A (110) slab of PdIr4Nb5 (P4/mmm) (6.0 Å film) was studied in HSE06, where its computed E_g equals 0.0 eV.
Within HSE12s, the (100) surface of ZrNbGa (I4/mmm) (3.8 Å film) is found to have a computed E_g of 0.0 eV.
Within HSE06, a (311) slab of L12 Pd3Fe (4.6 Å film) is found to have a computed E_g of 0.0 eV. In the lab, bulk Pd3Fe (Pm-3m) shows a band gap of 0 eV (a metal, no gap).
A (11-20) slab of Al3InAs2Sb2 (P3m1) (6.4 Å film) was studied in HSE06, where its computed E_g equals 1.2 eV.
Within HSE06, a (010) slab of BiMoO4 (Pnc2) (8.1 Å film) is found to have a computed E_g of 1.2 eV.
Zn4Rh6SrBa (P6/mmm) was studied in PBEsol, where its computed E_g equals 0.0 eV.
A thin (100)-oriented layer of V5TaC4 (about 12 Å thick (on the ordered crystal's own axes), with Nb for the outermost V) was studied in HSE06, where its computed E_g equals 0.0 eV.
A sheet of AlCl3 (R-3) (2 layers) was studied in HSE06+D3, where its computed E_g equals 7.1 eV.
A (110) slab of Ti2GeSi3 (Pmm2) (6.7 Å film) was studied in optPBE-vdW, where its computed E_g equals 0.0 eV.
Sn2PdMg2 (I41/amd) was studied in LDA, where its computed E_g equals 0.0 eV.
A (11-20) slab of Sn3Rh2 (P63/mmc) (6.3 Å film) was studied in HSE06, where its computed E_g equals 0.0 eV.
The (100) surface of SrInP (P4/nmm) (4.3 Å film) was studied in HSE06, where its computed E_g equals 0.6 eV.
Within HSE06, a (110) slab of CuFe2Hf3 (P4/mmm) (6.6 Å film) is found to have a computed E_g of 0.0 eV.
Within PBEsol, a (001) slab of KCsO (C2/m) (13.5 Å film) is found to have a computed E_g of 0.7 eV.
Within HISS, a (110) slab of SnMgSb2 (I-42d) (6.9 Å film) is found to have a computed E_g of 0.8 eV.
Within HSE06, PbBiPd14As4 (Cmmm) is found to have a computed E_g of 0.0 eV.
Within r2SCAN, a (100) film of Ba2Cu2O3 (about 13 Å thick (on the ordered crystal's own axes)) is found to have a computed E_g of 2.1 eV.
Within LDA, WMoS3Se (C2/m) is found to have a computed E_g of 0.8 eV.
A (100) slab of Co2LaAsN (Cmcm) (5.6 Å film) was studied in PBEsol, where its computed E_g equals 0.0 eV. As measured, bulk Co2LaAsN (Cmcm) has a band gap of 0 eV (metallic, no gap).
Rh3CoAs4P4 (P1) was studied in HSE06, where its computed E_g equals 0.7 eV.
A (110) slab of Ni5Ir4 (I4/mmm) (22.0 Å film) was studied in HSE03, where its computed E_g equals 0.0 eV.
GaSb (R-3m) was studied in PBEsol+D3(BJ), where its computed E_g equals 0.0 eV. In the lab, GaSb (cubic, F-43m) shows a band gap of 0.72 eV (300 K).
Within MS1, Pt2Ni3 (Pm) is found to have a computed E_g of 0.0 eV.
A 2D sheet of Nb3S4 (P-3m1) (2 layers) was studied in vdW-DF, where its computed E_g equals 0.0 eV. In the lab, bulk Nb3S4 (P63/m) shows a band gap of 0 eV (a metal, no gap).
Within SOGGA, FeCuMnGe3 (Imma) is found to have a computed E_g of 0.0 eV.
The (010) surface of CsRb2LaF6 (C2/m) (7.0 Å film) was studied in HSEsol, where its computed E_g equals 6.9 eV.
Within HSE06, a (110) slab of AgPdZrMg (F-43m) (4.6 Å film) is found to have a computed E_g of 0.0 eV.
Within HSE06, a thin (110)-oriented layer of ZnNaK2F6 (about 9 Å thick) is found to have a computed E_g of 0.0 eV.
Within PBEsol, a (10-10) slab of Pt2Si3 (P63/mmc) (13.5 Å film) is found to have a computed E_g of 0.0 eV.
Within HSE06, the (001) surface of SrMgGe3 (Cmcm) (8.1 Å film) is found to have a computed E_g of 0.0 eV.
A (010) slab of Zn5S2SeTe2 (Cm) (8.1 Å film) was studied in HSE12, where its computed E_g equals 3.3 eV.
K4AsP3H4 (P1) was studied in HSE06, where its computed E_g equals 2.6 eV.